Simulation summary

Ag4 Cu3 In3 (Amm2, No. 38) (at a pressure of 20 GPa) was studied in DFT-PBEsol, where its V/N equals 14.6 Å3/atom. Within DFT-PBEsol, Li1 O2 V1 (R-3m, No. 166) is found to have a V/N of 8.2 Å3/atom. Within DFT-PBEsol, O4 Ti1 V1 (Pmn2_1, No. 31) (biaxial ε_∥ = +1.5%, (001) plane) is found to have a V/N of 10.1 Å3/atom. Within GFN1-xTB (tight binding), C8 Si7 Ti1 (P3m1, No. 156) is found to have a V/N of 11.3 Å3/atom. Within DFT (LDA), SiC (P-6m2) (+2% uniaxial strain along [1-100]) is found to have a V/N of 13.2 Å3/atom. As measured, unstrained SiC (R3m) has a volume of 10.35 Å³/atom (diffraction). Within DFT-PBEsol, Al4 Hf1 O10 Ti1 (Amm2, No. 38) (biaxial ε_∥ = -2.4%, (001) plane) is found to have a V/N of 10.3 Å3/atom. Ag1 Cu1 Ni1 Sn1 (R3m, No. 160) was studied in MACE-MPA-0 (machine-learned potential), where its V/N equals 15.6 Å3/atom. Within DFT (r2SCAN), C2 Si1 W1 (Cm, No. 8) (+0.5% uniaxial strain parallel to [100]) is found to have a V/N of 11.6 Å3/atom. C2 Cr1 Ta1 (P4/mmm, No. 123) was studied in MACE-MPA-0 (machine-learned potential), where its V/N equals 10.0 Å3/atom. Within MACE-MPA-0 (machine-learned potential), Nb1 O5 Ta1 (I4mm, No. 107) is found to have a V/N of 19.4 Å3/atom. Mo5B2Si T2 phase (at a pressure of 2.5 GPa) was studied in DFT (r2SCAN), where its V/N equals 12.5 Å3/atom. When Mo5B2Si (I4/mcm) at ambient pressure is measured, the volume is 12.46 Å³/atom (diffraction). Mg1 O1 S1 (R3m, No. 160) (biaxial ε_∥ = -0.8%, (0001) plane) was studied in optB86b-vdW, where its V/N equals 14.4 Å3/atom. Within rev-vdW-DF2, As2 Ca1 Ge1 Zn1 (P-6m2, No. 187) is found to have a V/N of 24.8 Å3/atom. Within SevenNet-0 (machine-learned potential), ordered In0.5Al0.5N (P3m1, No. 156) is found to have a V/N of 13.2 Å3/atom. Within SevenNet-0 (machine-learned potential), GeSiO4 (F-43m) is found to have a V/N of 19.1 Å3/atom. In4BrClI2 (Cm) (at 0.5 GPa) was studied in PET-OMat-S (machine-learned potential), where its V/N equals 34.9 Å3/atom. Ge6 S1 Se2 Te3 (C2/m, No. 12) (at a pressure of 1.5 GPa) was studied in PET-OMat-S (machine-learned potential), where its V/N equals 23.8 Å3/atom. β-Si3N4 (P63/m) (-1% biaxial strain in the (0001) plane) was studied in DFT-PBE, where its V/N equals 10.5 Å3/atom. Experiment gives unstrained Si3N4 (P63/m) a volume of 10.39 Å³/atom (150 K, diffraction). Within DFT-PBEsol, Mg1 S2 Se1 Zn2 (P3m1, No. 156) (at a pressure of 3 GPa) is found to have a V/N of 20.5 Å3/atom. C2 Ge1 Lu6 Zn1 (P4/mmm, No. 123) was studied in PET-MAD-S 1.6 (machine-learned potential), where its V/N equals 20.2 Å3/atom. Si5 Sn1 (P3m1, No. 156) (at a pressure of 3 GPa) was studied in PET-OMAD-S (machine-learned potential), where its V/N equals 21.3 Å3/atom. ordered In0.2Al0.8P (R3m, No. 160) (-1% uniaxial strain parallel to [0001]) was studied in DFT-PBEsol, where its V/N equals 21.6 Å3/atom. Within PET-OMat-S (machine-learned potential), tetragonal CuMnAs is found to have a V/N of 14.4 Å3/atom. Within PBE+D3(BJ), Br2 I2 In1 Li1 (P2/m, No. 10) is found to have a V/N of 30.8 Å3/atom.